{"compound": "cubic BaNbO3", "system": "at 5 GPa", "method": "rMS-RPBEl", "atomic volume [Å^3/atom]": 13.6, "measured": "BaNbO3 (Pm-3m) at ambient pressure: volume 13.18 Å³/atom (diffraction)"}
{"compound": "Co3Al", "space_group": "Fm-3m", "method": "GGA-PBEsol", "net spin moment [μB per atom]": 1.00}